DFT results

Within rVV10, 1T-TaS2 (+2.4% biaxial strain in the (0001) plane) is found to have a near-Fermi-level density of states (DOS, window half-width ≈ 0.2 eV) of 0.636 states/eV per atom, a mean Fermi speed of 4.454 10⁵ m/s, a strain energy per atom of 12.67 meV/atom and an average in-plane normal stress (+ tensile, − compressive) of 3.970 GPa.
Within PBEsol, monoclinic In3GaN4 (space group Cm, monoclinic) is found to have a bulk modulus B0 of 144 GPa.
tetragonal Sc2TiZn (space group P4/mmm, tetragonal) was studied in HSE06 (remark: doubtful: it includes the strain energy of another functional's geometry), where its heat of formation equals -0.13 eV/atom.
Within SevenNet-l3i5 (machine-learned potential), monoclinic Ca3Y2ScPt6 (space group C2, monoclinic) is found to have a bulk modulus B0 of 91 GPa.
trigonal AlBP2 (space group P3m1, trigonal) was studied in r2SCAN (remark: without LO-TO splitting), where its ω_max(Γ) equals 734 cm-1.
Within PBEsol, BaSnN2 (space group P4/nmm) (on the lattice of BaTiN2) (remark: doubtful: the gap is so narrow that the bands may be crossed or inverted) is found to have a calculated bandgap of 0.06 eV.
Measurements on Al2O3 (corundum, R-3c) find a highest zone-centre phonon of 751 cm⁻¹ (ceramic, Raman backscattering). Al2O3 (space group P63/mmc) was studied in LDA (remark: without LO-TO splitting), where its ω_max(Γ) equals 857 cm-1.
Within LDA, monoclinic HfTaWMo (space group Pm, monoclinic) is found to have a volume of 16.7 Å³/atom.
Heusler ScPd2Sn (+3% uniaxial strain along [001]) was studied in r2SCAN, where its basal-plane ρλ equals 14.34 10⁻¹⁶ Ω m², its product of resistivity and electron mean free path along the c direction equals 13.57 10⁻¹⁶ Ω m², its strain energy per atom equals 1.877 meV/atom and its applied uniaxial stress (σ > 0 for tension) equals 1.125 GPa.
trigonal RbPbIrH6 (space group P3m1, trigonal) was studied in PET-OMat-S (machine-learned potential), where its volume equals 15.7 Å³/atom.
Within r2SCAN, trigonal RbLaPbF6 (space group P3, trigonal) (on the lattice of CsLaPbF6) is found to have a static relative permittivity of 19.6.
When MgSiO3 (Pbca) is measured, the Debye temperature is 732 K (single crystal, from elastic constants, mean sound speed from measured single-crystal elastic constants). MgSiO3 post-perovskite (space group Cmcm, orthorhombic) was studied in r2SCAN, where its θD from elastic constants equals 924.9 K.
Within r²SCAN+D3(BJ), monoclinic HfGe3O8 (space group P2/m, monoclinic) is found to have a calculated bandgap of 2.34 eV.
monoclinic RbPbH2 (space group C2, monoclinic) was studied in PBEsol, where its direction-averaged hole mass mh (harmonic mean) equals 1.190 m_0.
Experimentally, V3Sn (Pm-3n) has a volume of 15.23 Å³/atom (diffraction). A15 V3Sn was studied in LDA, where its volume equals 14.4 Å³/atom.
Within BLYP, hexagonal K2HfH6 (space group P-62m, hexagonal) is found to have an elastic stiffness c13 of 9.49 GPa, an elastic stiffness c33 of 113.3 GPa, an elastic stiffness c44 of 15.25 GPa, a Poisson's ratio νH in the Hill approximation of 0.240, an isotropic aggregate VP of 4.189 km/s and a vt (polycrystal) of 2.448 km/s.